When ilmenite CoMnO3 (+1.6% biaxial (0001) strain at constant perpendicular cell length) is calculated with DFT-PBEsol (remark: not the ground state), the theoretical band gap is 0.00 eV.
We ran GLLB-SC on Ba1 O6 Sr1 Ti2 (Fm-3m) ((001) in-plane biaxial strain of +1.5%) (remark: doubtful) and found that its hole mass (harmonic mean over directions) is 1.564 m_e.
When Na3CuO3 (P42/mnm) (-1.5% biaxial strain in the (110) plane) is calculated with DFT-PBEsol, the lattice constant a is 9.136 Å, the lattice constant c is 4.369 Å, the density is 3.289 g/cm³, the mean distance to the nearest neighbour is 2.008 Å, the shortest distance from Cu to its first shell of neighbours is 1.819 Å and the longest distance from Cu to its first shell of neighbours is 1.874 Å.
Experimentally, AlSb (F-43m) has a volume of 28.86 Å³/atom (diffraction). We ran PBE+D3(BJ) on wurtzite AlSb (P63mc) and found that its volume is 29.0 Å³/atom.
We ran DFT-PBE on PdNi3Ge2Si2 (Pm) and found that its volume is 13.7 Å³/atom.
When Ir1 O2 (P42/mnm) ((001) in-plane biaxial strain of -0.75%) is calculated with MACE-MPA-0 (machine-learned potential), the energy relative to the unstrained cell is 1.537 meV/atom and the mean in-plane stress, positive in tension is -3.005 GPa.
When N2 S2 Sc2 Zr1 (P-6m2) is calculated with DFT (LDA), the theoretical band gap is 0.51 eV.
When Al2 O6 Pb1 Zr1 (R32) (lattice parameters set to BaAl2ZrO6 values) is calculated with DFT-PBEsol, the mean electron effective mass is 1.37 m_e.
When Ga1 In3 S1 Se3 (P3m1) is calculated with DFT (LDA), the hole mass (harmonic mean over directions) is 0.116 m_e, the shear modulus (Hill average) is 17.54 GPa, the Young's modulus (Hill average) is 44.32 GPa, the elastic constant C11 is 80.49 GPa and the elastic constant C12 is 27.20 GPa.
When Al7 Ni1 (P-6m2) is calculated with SCAN, the density of states within about 0.2 eV of the Fermi level is 0.380 states/eV per atom.
When Hf1 S1 Se1 (P-3m1) (P-3m1 site ordering, fraction of unlike pairs = 38%) is calculated with MACE-MPA-0+D3(BJ) (machine-learned potential), the formation energy is -1.55 eV/atom.
We ran DFT-PBEsol on Al5 As4 Sb1 (I-4m2) ((001) in-plane biaxial strain of +0.5%) (remark: doubtful) and found that its static dielectric constant is 12.2.
As measured, Co3O4 (Fd-3m) has a density of 6.07 g/cm³ (cubic, 298 K) and a = 8.084 Å (cubic spinel, powder XRD). When cubic Co3O4 is calculated with DFT-PBEsol (remark: doubtful), the density is 6.430 g/cm³, the mean distance to the nearest neighbour is 1.868 Å, the lattice constant a is 7.923 Å and the mean distance from the Co site to its first shell of neighbours is 1.892 Å.
In the lab, MoO3 (P21/c) shows a = 7.425 Å (neutron powder diffraction, on the paper's own axes). In the lab, MoO3 (Pnma) shows a density of 4.7 g/cm³ (298 K). We ran DFT-PBEsol on beta′-MoO3 and found that its lattice constant a is 7.256 Å, its lattice constant b is 7.648 Å, its lattice constant c is 10.68 Å, its density is 4.385 g/cm³, its mean distance to the nearest neighbour is 1.769 Å and its β of the conventional cell is 132.6 °.
We ran DFT-PBEsol on As2 O7 Zn2 (C2/m) and found that its mean electron effective mass is 0.28 m_e.
When Cd4 S3 Se1 (Pm) is calculated with Stillinger-Weber (force field), the volume is 25.5 Å³/atom.